1. CeGa₂ (Imma, orthorhombic): PBE E_f -0.55 eV per atom [expt.: CeGa2 (P6/mmm): formation enthalpy = -213.3 kJ/mol (high-temperature direct synthesis calorimetry)]
2. MgThO₃ (Pnma, orthorhombic), NSP calculation: r²SCAN+U E_f -3.67 eV per atom
3. CoSn(BO₃)₂ (R3̄, rhombohedral): r²SCAN+U E_f -2.21 eV per atom
4. ordered InGa₀.₅Al₀.₅O₃ (P6̄m2, hexagonal): r2SCAN E_f -2.26 eV per atom
5. cesium tin trichloride (CsSnCl₃) (P2₁3, cubic): PBE E_f -1.48 eV per atom
6. Cu7O6 (R-3m): r2SCAN E_f -0.62 eV per atom
7. Fr₅Co₂O₇ (Fmm2, orthorhombic): r²SCAN+U E_f -1.24 eV per atom
8. NiCoS₄ (P2₁/c, monoclinic): r2SCAN E_f -0.44 eV per atom
9. TiGa2 (I41/amd): r2SCAN E_f -0.48 eV per atom
10. CsAgCdTe₂ (I4̄m2, tetragonal): r²SCAN+rVV10 E_f -0.72 eV per atom
11. scandium monotelluride (ScTe) (P6₃/mmc, hexagonal), NSP calculation: r2SCAN E_f -1.32 eV per atom
12. cubic strontium manganite: r2SCAN E_f -2.59 eV per atom
13. Ti2NbCl6 (P-31m): r²SCAN+U+rVV10 E_f -1.64 eV per atom
14. Hf₂Ir₂Sn (P3m1, trigonal): PBE E_f -0.81 eV per atom
15. LiLu₅Se₈ (Cm, monoclinic): r²SCAN+rVV10 E_f -2.00 eV per atom
16. CrPt₃Ge (P4/nmm, tetragonal): PBE E_f -0.35 eV per atom
17. NaNbNi₂Sb₂ (I4̄2d, tetragonal): r2SCAN E_f -0.39 eV per atom
18. Ca₂ScSbO₆ (C2/m, monoclinic): r²SCANh E_f -2.96 eV per atom
19. tetragonal barium peroxide (I4/mmm, tetragonal), NSP calculation: r2SCAN E_f -2.09 eV per atom [expt.: BaO2 (tetragonal, I4/mmm): formation enthalpy = -630 kJ/mol (298 K)]
20. Sr2InIrO6 (C2/m): r2SCAN E_f -2.07 eV per atom
21. Ti2MoTc (Fm-3m): r2SCAN E_f -0.25 eV per atom
22. Mg₂CrPt₃ (P4/mmm, tetragonal): r2SCAN E_f -0.72 eV per atom
23. CsLa3O4F2 (P-3m1): r²SCAN+rVV10 E_f -3.66 eV per atom
24. KRu₂Ge₂ (Fddd, orthorhombic): r2SCAN E_f -0.14 eV per atom